First-principles data

* orthorhombic HfV₂O [Cmmm]: SOGGA (remark: doubtful: it includes the strain energy of another functional's geometry) formation energy -1.12 eV per atom
* orthorhombic TiNbSi₂ [Immm]: PBEsol lowest optical phonon at the zone centre (negative if imaginary) 71.46 cm⁻¹
* hexagonal Au₅Cu [P6̄2m], on the lattice of Au5Ag: r2SCAN mean distance to the nearest neighbour 2.857 Å, mean distance from the Cu site to its 12 nearest neighbours 2.906 Å
* orthorhombic ReIr₅ [Cmmm], +1.5% biaxial strain in the (001) plane: PET-OMAD-S (machine-learned potential) volume 14.4 Å³ per atom
* TbOF [P4/nmm], on the lattice of ErOF: HLE17 net magnetic moment 2.00 μB per atom
* tetragonal Cu₂NiAl₃ [P4/mmm]: HSE12s calculated band gap 0.00 eV
* orthorhombic Ti₂MnB₂ [Cmmm]: SevenNet-0 (machine-learned potential) volume 10.3 Å³ per atom
* trigonal SnGe₃C₂ [P3m1], at 5 GPa: WC density of states within about 0.2 eV of the Fermi level 0.185 states/eV per atom
* rhombohedral ZnHOF [R3m], started as Cm: r²SCAN+D3(BJ)-ATM energy relative to the R3m structure 0.00 meV/atom
* tetragonal Pb₅SSe₃Te [I4mm]: vdW-DF-cx calculated band gap 0.33 eV
* Cs2ZrBr3Cl3 [P1]: LDA formation energy -2.29 eV per atom
* tetragonal NaLiIn₂Te₄ [I4̄], +1.5% shear strain between [001] and [100]: HISS calculated smallest direct gap 2.454 eV
* monoclinic Pb₃CdTe₄ [C2/m]: PET-OMAD-S (machine-learned potential) bulk modulus 43 GPa
* tetragonal NbTi₃Ge₂ [I4mm]: r2SCAN (remark: without LO-TO splitting) highest zone-center phonon frequency 362 cm⁻¹
* monoclinic Sb₂BiPTe₂Se₄ [Cm]: r²SCAN+D3(BJ) formation energy -0.17 eV per atom
* rhombohedral InVO₂ [R3̄m], +1.5% shear strain between [0001] and [1-100]: PET-OMat-S (machine-learned potential) lowest optical phonon at the zone centre (negative if imaginary) 39.53 cm⁻¹
* tetragonal Li₂BaTiO₄ [I4̄2m], +1.5% uniaxial strain along [001]: rigid-ion Morse (force field) energy relative to the unstrained cell 0.810 meV/atom, uniaxial stress, positive in tension 1.272 GPa
* V2WGe2Si4 [C222]: PET-MAD-S 1.6 (machine-learned potential) lowest optical phonon at the zone centre (negative if imaginary) 154.2 cm⁻¹
* monoclinic AgBSe₂ [C2/c]: r2SCAN volume 21.8 Å³ per atom
* orthorhombic CaPdAg [Imma]: PBEsol resistivity at 300 K 7.7 μΩ cm
* Cd2HgSTe2 [I-4m2]: PBEsol shear modulus (Hill average) 14.56 GPa, Young's modulus (Hill average) 39.59 GPa, elastic constant C11 72.22 GPa, elastic constant C12 29.98 GPa, elastic constant C13 40.74 GPa, elastic constant C33 55.33 GPa
* monoclinic ZnCdHg₂SeS₂Te [Pm]: Stillinger-Weber (force field) volume 26.3 Å³ per atom
* cubic HfTaNbIr [F4̄3m]: WC density of states within about 0.2 eV of the Fermi level 0.822 states/eV per atom, mean Fermi velocity 3.476 10⁵ m/s
* orthorhombic HfTaGe [Ima2]: PBEsol longitudinal speed of sound in a polycrystal 4.868 km/s, transverse speed of sound in a polycrystal 2.845 km/s, elastic Debye temperature 361.8 K
* monoclinic CrPt₂Ni₂ [C2/m]: LDA (remark: not the ground state) calculated band gap 0.00 eV
* Al2In [C2/m]: LDA density of states within about 0.2 eV of the Fermi level 0.433 states/eV per atom
* tetragonal Ta₃NbW₂ [P4/mmm]: HSE12 lowest optical phonon at the zone centre (negative if imaginary) 50.53 cm⁻¹
* hexagonal Hf₂SiO [P6₃/mmc]: r2SCAN (remark: without LO-TO splitting) highest zone-center phonon frequency 458 cm⁻¹
* WF5 [C2/c]: rVV10 lowest optical phonon at the zone centre (negative if imaginary) 63.31 cm⁻¹
* Bi2Se3 [R-3c]: HSE06 calculated smallest direct gap 1.534 eV [measured: Bi2Se3 (layered, ambient-pressure phase, R-3m): band gap = 0.16 eV (optical)]
* rhombohedral MgCd₃S₂Se₂ [R3m], -1% biaxial strain in the (0001) plane: PBEsol lowest optical phonon at the zone centre (negative if imaginary) 40.26 cm⁻¹
* Al5Bi3Se3 [Pmm2]: r2SCAN lowest optical phonon at the zone centre (negative if imaginary) 33.91 cm⁻¹, mean lattice thermal conductivity at 300 K 6.805 W/(m K), mean lattice thermal conductivity at 300 K with a single isotope of each element 6.904 W/(m K)